Simulation summary

According to HISS+SOC, AlIn3AsSb3 [Pmm2] has a calculated minimum vertical band gap of 0.693 eV and a directionally averaged hole effective mass (harmonic mean) of 0.102 m0.
At the r2SCAN level, Cu4Cd2SiGeS8 [Pm] shows a directionally averaged hole effective mass (harmonic mean) of 0.597 m0, a maximum zone-centre phonon frequency ω_max of the modelled cell of 502.9 cm^-1 and a ΔE_mix vs. Pmn21 Cu2CdSiS4 and Pmn21 Cu2CdGeS4 of 0.730 meV per atom.
At the PET-OMAD-S (machine-learned potential) level, CuAu-ordered copper indium disulfide [P-4m2] (remark: without LO-TO splitting) shows a highest Γ-point phonon frequency of 298 cm^-1. In the lab, CuInS2 (I-42d) shows a highest zone-centre phonon of 328 cm⁻¹ (infrared spectroscopy).
According to PBEsol+DMFT, WVTe4 [R3m] (on the lattice of WMoTe4) has a calculated energy gap of 0.00 eV.
At the PBEsol level, zinc-blende cadmium(II) selenide shows a κ_l,avg (300 K) of 9.246 W/m·K and a mean phonon thermal conductivity κ_ph at room temperature, excluding phonon-isotope scattering of 9.579 W/m·K. When CdSe (P63mc) is measured, the thermal conductivity is 4.53 W/(m K) (295 K).
At the r2SCAN level, AgZrTa [Cmme] shows a compression modulus of 120 GPa.
At the r2SCAN level, Ti2GeSSe5 [P3m1] shows a density of states N(E) averaged over approximately E_F ± 0.2 eV of 0.161 states/eV per atom.
According to PBEsol, fluorite-type PtGa2 (-1% uniaxial strain along [001]) has a cell volume per atom of 17.3 Å³/atom. In experiments on unstrained PtGa2 (Fm-3m), the volume is 17.21 Å³/atom (diffraction).